Calculations on trigonal Ba3La6CoNi2 (P-31m, No. 162) with PBEsol yield a K_0 of 21 GPa.
Calculations on cubic TaCo2 (Fd-3m, No. 227) (-4.5% [111] uniaxial strain) with HSE06 yield a calculated band gap E_g of 0.00 eV.
Calculations on trigonal BaHfSb2O8 (P-3m1, No. 164) with r²SCAN yield a single-crystal elastic constant C33 of 89.96 GPa, a single-crystal elastic constant C44 of 22.60 GPa, a ν_VRH of 0.315, a polycrystalline P-wave velocity of 4.333 km s⁻¹, a transverse wave speed c_T in a polycrystalline solid of 2.252 km s⁻¹ and a θ_D^el of 287.4 K.
With HSE06, we obtain for cubic NbMn2Ga (Fm-3m, No. 225) (ferromagnetic (001) sheets with alternating magnetization) a calculated band gap E_g of 0.00 eV.
Calculations on Mn3PtPdNi7 (Pmmm) (at 3 GPa) with LDA yield a DOS near E_F (about ±0.4 eV) of 1.209 states/eV per atom, a spin polarization around the Fermi energy of 23.61 % and a largest single-site spin moment (m_max) of 3.046 μB.
Calculations on tetragonal Na2O (P42/mnm, No. 136) with LDA yield an atomic volume of 15.6 Å^3/atom. In the lab, Na2O (Fm-3m) shows a volume of 14.25 Å³/atom (diffraction).
Calculations on monoclinic CaV2O6 (C2/m, No. 12) (-1% [010] uniaxial strain) with r²SCAN yield an atomic volume of 14.2 Å^3/atom.
With LDA, we obtain for tetragonal YPt2Ge2 (P4/nmm, No. 129) (remark: doubtful: it includes the strain energy of another functional's geometry) an E_f of -0.92 eV atom⁻¹.
With r²SCAN, we obtain for monoclinic ordered Hf0.5Ti0.5Te2 (C2/m, No. 12) a DOS near E_F (about ±0.4 eV) of 0.390 states/eV per atom.
Calculations on rhombohedral Ba2AuO2I (R-3m, No. 166) with LDA (remark: doubtful) yield a hole eff. mass (directional harmonic avg.) of 3.354 mₑ.
Calculations on hexagonal HfCoSn (P-62m, No. 189) with PBEsol+DMFT yield a largest long-lived d-shell local moment in the paramagnetic state of 0.200 μB, a maximum instantaneous local moment of a d shell of 1.433 μB and a m*/m_band of 1.307.
Calculations on trigonal Na2TeF6 (P-31m, No. 162) (P-31m ordering, 33% unlike pairs) with SOGGA (remark: doubtful: it includes the strain energy of another functional's geometry) yield a ΔE relative to the P312 configuration of 361.2 meV/atom.